Experiment gives FeSi (P213) a shear modulus of 116.5 GPa (ultrasonic interferometry with synchrotron X-rays) and a Young's modulus of 310 GPa. FeSi in Pnma was studied in r2SCAN, where its shear modulus of elasticity equals 95 GPa and its elastic modulus equals 237 GPa. Zr11N15 in C2/m was studied in r2SCAN, where its shear modulus of elasticity equals 102 GPa and its elastic modulus equals 259 GPa. Cu2HgIn2S5 in Cm was studied in r2SCAN, where its shear modulus of elasticity equals 24 GPa and its elastic modulus equals 64 GPa. Within r2SCAN, HfW7 in Im-3m is found to have a shear modulus of elasticity of 130 GPa and an elastic modulus of 340 GPa. Mg6Cr2RhV9O24 in P-1 was studied in r2SCAN+U, where its shear modulus of elasticity equals 67 GPa and its elastic modulus equals 180 GPa. BiAlSn2O8 in Immm was studied in r2SCAN, where its shear modulus of elasticity equals 93 GPa and its elastic modulus equals 241 GPa. Within r2SCAN, Y3Ni2RhSb3 in Pnma is found to have a shear modulus of elasticity of 50 GPa and an elastic modulus of 130 GPa. Ni2CuAl in P-3m1 was studied in r2SCAN, where its shear modulus of elasticity equals 85 GPa and its elastic modulus equals 221 GPa. KTa7Nb2C9 in P4/mmm was studied in r2SCAN, where its shear modulus of elasticity equals 95 GPa and its elastic modulus equals 245 GPa. Within r2SCAN, Ca7In2O10 in P-1 is found to have a shear modulus of elasticity of 70 GPa and an elastic modulus of 175 GPa. AgCuHgSnS4 in I-4 was studied in r2SCAN, where its shear modulus of elasticity equals 19 GPa and its elastic modulus equals 51 GPa. Within r2SCAN, Y3IrTe2 in P-3m1 is found to have a shear modulus of elasticity of 34 GPa and an elastic modulus of 85 GPa. Lu7AgGe4O20 in P1 was studied in r2SCAN, where its shear modulus of elasticity equals 53 GPa and its elastic modulus equals 133 GPa. Within r2SCAN+rVV10, CsTl(SeH)2 in I4/m is found to have a shear modulus of elasticity of 5 GPa and an elastic modulus of 12 GPa. Within r2SCAN+rVV10, InSb3O6(PO4)2 in R-3m is found to have a shear modulus of elasticity of 62 GPa and an elastic modulus of 161 GPa. Within r2SCAN, Zr6CO2 in P-31m is found to have a shear modulus of elasticity of 68 GPa and an elastic modulus of 180 GPa. Experimentally, TeO2 (P41212) has a Young's modulus of 45 GPa. Experimentally, TeO2 (paratellurite, P41212) has a shear modulus of 20.4 GPa (298 K, isotropic average). TeO2 in P21/c was studied in r2SCAN, where its shear modulus of elasticity equals 20 GPa and its elastic modulus equals 48 GPa. CsCa2PdSbO6 in C2/c was studied in r2SCAN+rVV10, where its shear modulus of elasticity equals 33 GPa and its elastic modulus equals 88 GPa. Sc2AsSe in R-3m was studied in PBEsol, where its shear modulus of elasticity equals 57 GPa and its elastic modulus equals 141 GPa. Within r2SCAN+rVV10, CuMgZnInTe4 in I-4 is found to have a shear modulus of elasticity of 19 GPa and an elastic modulus of 51 GPa. Li3Ga2N3 in P3m1 was studied in r2SCAN, where its shear modulus of elasticity equals 98 GPa and its elastic modulus equals 234 GPa. Within r2SCAN, AgGa2O3(OH) in Pmn21 is found to have a shear modulus of elasticity of 50 GPa and an elastic modulus of 133 GPa. Within r2SCAN, KNH2 in P21/m is found to have a shear modulus of elasticity of 11 GPa and an elastic modulus of 27 GPa. BaMn3Co8Ge3As2 in P4/nmm was studied in r2SCAN, where its shear modulus of elasticity equals 62 GPa and its elastic modulus equals 157 GPa. Rb2K4Mg3Si3Te6Se6 in P-421m was studied in r2SCAN+rVV10, where its shear modulus of elasticity equals 14 GPa and its elastic modulus equals 34 GPa. Sc4Cr5MoO24 in P1 was studied in r2SCAN+rVV10, where its shear modulus of elasticity equals 25 GPa and its elastic modulus equals 60 GPa. Within r2SCAN, Yb3Ga2As2S2 in R-3m is found to have a shear modulus of elasticity of 47 GPa and an elastic modulus of 114 GPa. Within r2SCAN, Ca7Bi2S10 in P-1 is found to have a shear modulus of elasticity of 35 GPa and an elastic modulus of 87 GPa. K2MoO4 in C2/m was studied in r2SCAN+rVV10, where its shear modulus of elasticity equals 12 GPa and its elastic modulus equals 31 GPa. Within r2SCAN, LaTc4Ge2 in Cmmm is found to have a shear modulus of elasticity of 99 GPa and an elastic modulus of 243 GPa. Within r2SCAN, Th2Tc3CoSi4 in Ccce is found to have a shear modulus of elasticity of 61 GPa and an elastic modulus of 161 GPa. Within PBEsol, Fe3Co3As in R-3m is found to have a shear modulus of elasticity of 59 GPa and an elastic modulus of 151 GPa.